First-principles data

- monoclinic MnSiAs2O6 in P21/c: r2SCAN+U maximum atomic magnetic moment μ_max 4.10 Bohr magnetons, spontaneous magnetization 0.00 T, ferromagnetic stabilization energy relative to the lowest competing magnetic order -42 meV per magnetic atom
- orthorhombic RbKBa5Nb8O26 in Imm2: DFT-r2SCAN net magnetization 0.00 μ_B/atom
- triclinic TlMg3Zn8Te12 in P1, (100) slab: DFT-r2SCAN surface energy σ 0.30 J m-2
- orthorhombic BaAg5Al7 in Imm2: DFT-r2SCAN ΔHf -0.13 eV/atom
- monoclinic aluminium oxide (Al2O3) in C2/c, (111) slab: DFT-PBEsol VBM depth below vacuum 6.69 eV
- trigonal HfTaAuN in P-3m1: DFT-r2SCAN volume 15.2 Å³/atom
- orthorhombic Ca2HfO4 in Pbca: a hybrid's calculation of manganese's light (HSE06 ΔSCF on r2SCAN+U's structure, scaled to measurement) Mn²⁺ emission energy 2.09 eV
- monoclinic Sr12GdBi10Cu12ScS36 in Pm: DFT-r2SCAN ΔHf -1.19 eV/atom
- ThNH in P4/nmm: DFT-r2SCAN bulk modulus K 95 GPa
- monoclinic Hf3Ti9Sn3C8As3 in Pm: DFT-r2SCAN volume 14.5 Å³/atom
- hexagonal Fe6SiSb3 in P63/m: DFT-r2SCAN mass per unit volume 7.12 g/cm3, energy relative to competing phases 133 meV per atom, cohesive energy of the solid 3.99 eV/atom, electronic density of states at the Fermi level N(EF) 0.47 per eV per atom
- Ta2N3 in P-4m2: r2SCAN-L volume 10.3 Å³/atom
- orthorhombic sodium ditungstate (Na2W2O7) in Cmce: DFT-HSE06 calculated min. direct gap 5.44 eV
- orthorhombic ZrOs2Si2 in Pbca: DFT-r2SCAN mass per unit volume 11.64 g/cm3, energy relative to competing phases 14 meV per atom, cohesive energy of the solid 6.94 eV/atom, electronic density of states at the Fermi level N(EF) 0.27 per eV per atom
- K3W2Si2N8 in P-4, (112) surface: DFT-r2SCAN surface energy σ 1.06 J m-2
- hexagonal Fe3AlTe2 in P63/mmc: DFT-r2SCAN (remark: the magnetic order is undecided) net magnetization 1.23 μ_B/atom
- trigonal ordered Rb0.5Li0.5NbO2 in P-3m1: DFT-r2SCAN ΔHf -2.38 eV/atom
- orthorhombic CoZn in Pmma: DFT-PBEsol maximum atomic magnetic moment μ_max 1.29 Bohr magnetons, spontaneous magnetization 0.00 T, absolute DOS spin polarization at EF 0.00 %, ferromagnetic stabilization energy relative to the lowest competing magnetic order -5 meV per magnetic atom
- orthorhombic Na6CrO4(O2)2 in Pmn21: DFT-r2SCAN bulk modulus K 47 GPa
- VS2 in P3: r2SCAN+rVV10 (remark: the magnetic order is undecided) net magnetization 0.02 μ_B/atom
- trigonal HgW18S35 in P3m1: vdW-DF3-opt2 mass per unit volume 7.94 g/cm3, energy relative to competing phases 47 meV per atom
- Pb2Hf2Ge11O30 in C2/m: r2SCAN+rVV10 G 120 GPa, Young's modulus 307 GPa
- trigonal ordered Ba2AgAsSe0.5S0.5 in P-3m1, (10-11) slab: r2SCAN+rVV10 (remark: may be polar) surface energy σ 0.84 J m-2
- rhombohedral TlV4S8 in R3m: DFT-r2SCAN ΔHf -1.02 eV/atom
- Ba2Ac5As3S4 in I4/mmm, (001) surface: DFT-r2SCAN WF 1.29 eV
- trigonal DyYF6 in P321: DFT-r2SCAN bulk modulus K 140 GPa
- rhombohedral ZnWN2 in R3m, (01-12) slab: DFT-r2SCAN (remark: may be polar) surface energy σ 2.09 J m-2
- orthorhombic indium vanadate: r2SCAN+U G 45 GPa, Young's modulus 115 GPa
- tetragonal aluminum orthophosphate (AlPO4) in I41/a: DFT-r2SCAN volume 11.1 Å³/atom [experiment: AlPO4 (P3121): volume = 12.86 Å³/atom (diffraction)]
- orthorhombic In2ONF in Ibca: DFT-HSE06 calculated min. direct gap 1.57 eV, calculated band-gap energy (incl. SOC) 1.57 eV
- tetragonal Ta2Se in P4/nmm: r2SCAN+rVV10 bulk modulus K 87 GPa
- CaAl2SiO6 in C2, (11-1) surface: DFT-r2SCAN surface energy σ 1.59 J m-2